Within WC, Fe4Co3Ni (Cmmm) is found to have a density of states within about 0.2 eV of the Fermi energy of 1.029 states/eV per atom, a spin polarization near the Fermi level of -69.79 % and a max. atomic spin moment ms of 2.769 μB.
Within PBEsol, monoclinic CSiO₄ (P2₁) is found to have a density ρ of 2.913 g/cm^3, an avg. NN distance rNN of 1.457 Å, an a of 4.478 Å, a lattice constant b of 4.268 Å, a lattice constant c of 6.210 Å and a β angle of the conventional unit cell of 90.23 deg.
hexagonal tungsten(IV) sulfide (+1.5% equibiaxial strain in (0001)) was studied in optB88-vdW, where its average volume per atom equals 18.8 Å3/atom. In experiments on unstrained WS2 (P63/mmc), the volume is 17.68 Å³/atom (diffraction).
Mn2PdZn (P4/mmm) was studied in PBE (remark: not the ground state), where its total magnetic moment per atom equals 1.95 μ_B/atom.
Within r2SCAN, cubic KBiTi₂O₆ (Fm3̄m) (constrained to the KBiZr₂O₆ lattice) is found to have an avg. NN distance rNN of 2.239 Å and an average Ti-site bond length (6 nearest neighbors) of 2.068 Å.
Within PBEsol, Cu2SnS3 (Cc) (-1.6% biaxial strain in the (100) plane) is found to have an a of 6.658 Å, a lattice constant b of 11.23 Å, a lattice constant c of 6.514 Å, a density ρ of 4.935 g/cm^3, an avg. NN distance rNN of 2.280 Å and a smallest first-neighbour distance of tin of 2.400 Å. In the lab, Cu2SnS3 (Cc) shows a = 6.65, b = 11.53, c = 6.66 Å (powder, on the paper's own axes). In the lab, unstrained Cu2SnS3 (monoclinic, Cc) shows a density of 4.708 g/cm³ (X-ray density).
Within PBE, rock-salt sodium bromide (at 4 GPa) is found to have a calculated minimum direct energy gap of 4.511 eV. Experimentally, NaBr (Fm-3m) at ambient pressure has a band gap of 7.1 eV.
Within PBE, cubic IrInBi (F4̄3m) is found to have a calculated band gap of 0.00 eV.
alpha-zirconium (+1% equibiaxial strain in (101̄0)) was studied in MACE-MPA-0 (machine-learned potential), where its average volume per atom equals 23.7 Å3/atom. When unstrained Zr (P63/mmc) is measured, the volume is 23.28 Å³/atom (diffraction).
Within PBEsol, CaHCl (P63/mmc) is found to have a softest optical mode frequency at q = 0 (negative if unstable) of 119.1 cm⁻¹.
orthorhombic GdTi₂F₁₁ (Ibam) was studied in PBE+U, where its average volume per atom equals 13.7 Å3/atom.
Within PBEsol, monoclinic SnGe₃Si₂N₈ (Pm) (applied [001]–[010] shear of +4.5%) is found to have an electron effective mass of 0.30 m₀.